Calculated properties

Fe6 Ga4 Li1 in R-3m | MACE-MPA-0 (machine-learned potential) (remark: without LO-TO splitting) | top zone-centre optical mode: 489 cm^-1
Bi1 In2 Lu1 O6 in P-3m1 | HSEsol | calculated min. direct gap: 3.239 eV
InN (indium mononitride) | PBE | volume: 16.0 Å³/atom; vs lab value: volume 15.39 Å³/atom (diffraction)
F6 Li1 Ni1 Rb2 in Fm-3m | PBE+U | net magnetic moment μ: 0.00 μB/atom
In1 Pb1 in R-3m | r2SCAN | calculated band gap: 0.00 eV; vs lab value: In1 Pb1 (phase not stated): band gap 0 eV (a metal, no gap)
Nb1 O8 Sn1 Ti2 in Imm2 | WC | ΔHf: -2.68 eV per atom
CrS2 (chromium disulfide) in P-3m1, uniaxial strain ∥ [1-100]: +2.4%, transverse dimensions constant | rev-vdW-DF2 | avg. NN distance rNN: 2.345 Å | minimum first-shell distance around Cr: 2.345 Å | longest Cr–neighbour distance in the first coordination sphere: 2.358 Å
Al4 Rh1 Ru3 in P4/mmm, ordered P4/mmm structure with 50% unlike-atom pairs | PBEsol | volume: 13.2 Å³/atom
NiPd in P-6m2 | PET-OMat-S (machine-learned potential) | ΔHf: 0.08 eV per atom
Ba1 O6 Pb1 Zr2 in P4/mmm, -2% [100] uniaxial strain | r2SCAN | unit-cell parameter c: 8.401 Å | calculated density: 7.140 g/cm³ | avg. NN distance rNN: 2.246 Å | minimum first-shell distance around Zr: 2.051 Å | longest Zr–neighbour distance in the first coordination sphere: 2.121 Å | average lateral strain: 0.462 %
CuFeCr4S8 in F-43m | PBE (remark: not the ground state) | ΔHf: -0.62 eV per atom
tetragonal rutile tin(IV) oxide, sheared by +2.4% between the [001] and [100] axes | PBEsol (remark: without LO-TO splitting) | top zone-centre optical mode: 733 cm^-1; vs lab value: unstrained SnO2 (rutile, P42/mnm): highest zone-centre phonon 777 cm⁻¹ (single crystal, B2g mode)
Al1 As1 Ga2 P2 in P3m1 | r2SCAN | harmonic average of the effective mass of holes over crystal directions: 0.211 m₀
WReO6 in P4/mmm, at 7.5 GPa | vdW-DF-cx | density of states within about 0.2 eV of the Fermi energy: 0.152 states/eV per atom
Al1 As1 Ga1 N1 in Pmm2, +1.5% [100] uniaxial strain | rSCAN | volume: 16.1 Å³/atom
In (indium metal) in I4/mmm | PET-OMAD-S (machine-learned potential) | second-order elastic constant C11: 36.85 GPa | second-order elastic constant C12: 44.74 GPa | second-order elastic constant C13: 38.15 GPa | second-order elastic constant C33: 40.76 GPa | second-order elastic constant C44: 10.71 GPa; vs lab value: C11 44.5 GPa (single crystal, 293 K), C12 39.7 GPa (bct, single crystal, 300 K), C13 40.5 GPa (single crystal, 293 K), C33 44.4 GPa (single crystal, 293 K), C44 6.52 GPa (tetragonal, single crystal)
Hf2 N3 V1 in I4/mmm | PET-OMat-S (machine-learned potential) | second-order elastic constant C44: 85.81 GPa | ν_VRH: 0.276 | isotropic aggregate VP: 6.079 km s⁻¹ | transverse elastic wave velocity in the polycrystal: 3.382 km s⁻¹ | elastic Debye temperature θD: 504.7 K
tavorite LiHFePO5, FM ordering | PBE | cell length a: 5.162 Å | unit-cell edge length b: 5.417 Å | unit-cell parameter c: 7.423 Å | calculated density: 3.191 g/cm³ | avg. NN distance rNN: 1.526 Å; vs lab value: LiHFePO5 (P-1): a = 5.353, b = 7.29, c = 5.119 Å (powder diffraction, on the paper's own axes); LiHFePO5 (tavorite, P-1): density 3.288 g/cm³
I3 In1 Tl2 in Cmmm | PBEsol | volume: 35.1 Å³/atom
ordered Ge0.25Sn0.75O2 in P-4m2 | PET-OMat-S (machine-learned potential) | Voigt–Reuss–Hill shear modulus: 51.07 GPa | VRH Young's modulus: 136.9 GPa | ν_VRH: 0.340 | isotropic aggregate VP: 6.053 km s⁻¹ | transverse elastic wave velocity in the polycrystal: 2.981 km s⁻¹ | elastic Debye temperature θD: 419.5 K
Co7 Ta3 W3 in R3m | EAM (force field) (remark: without LO-TO splitting) | top zone-centre optical mode: 381 cm^-1
rocksalt caesium iodide, +3% biaxial strain in (001), no Poisson relaxation | r2SCAN | harmonic average of the effective mass of holes over crystal directions: 1.480 m₀ | E_strain: 7.227 meV atom⁻¹ | avg. in-plane stress (+ = tension): 0.626 GPa
Hf1 O6 Sr2 Zr1 in Amm2 | PBE | ΔHf: -3.33 eV per atom
Co2 Fe1 Ni1 in I4/mmm | PET-OMat-S (machine-learned potential) | ΔHf: 0.00 eV per atom
B4 Ga1 P5 in Cm, +1.2% biaxial strain parallel to (001) | GFN1-xTB (tight binding) | electron effective mass: 0.10 m₀
Zr2TiVSi4 in Pmm2 | MACE-MPA-0 (machine-learned potential) (remark: without LO-TO splitting) | top zone-centre optical mode: 361 cm^-1
B3 N4 Sb1 in Pmm2 | PBE+D3(BJ) | density of states within about 0.2 eV of the Fermi energy: 0.224 states/eV per atom
InGaZnO4 (indium gallium zinc oxide) in R3m | r2SCAN | electron effective mass: 0.22 m₀; vs lab value: InGaZnO4 (amorphous): electron mass 0.34 m_e
tetradymite-type Sb2SeTe2 in R-3m, +3% uniaxial strain along [11-20] | PBE+D3(BJ) | lowest q = 0 optical phonon frequency ν_opt (minus sign if imaginary): 48.69 cm^-1
Nb8 Ni2 Sb1 Si1 in P422 | PET-OMat-S (machine-learned potential) | lowest q = 0 optical phonon frequency ν_opt (minus sign if imaginary): 91.31 cm^-1
Ge6 Mn6 Sc1 in P6/mmm, +1% [1-100] uniaxial strain | PBE | density of states within about 0.4 eV of the Fermi energy: 0.531 states/eV per atom | spin polarization near EF: 5.47 % | largest local spin magnetic moment μ_spin: 2.060 μ_B | E_strain: 1.077 meV atom⁻¹ | uniaxial stress (tension positive): 2.410 GPa; vs lab value: Ge6 Mn6 Sc1 (P6/mmm): ordered moment 2.12 μB (for Mn, at 1.5 K, by neutron diffraction, on a powder)
ordered AlP0.6Sb0.4 in R3m | PET-OMat-S (machine-learned potential) | volume: 24.3 Å³/atom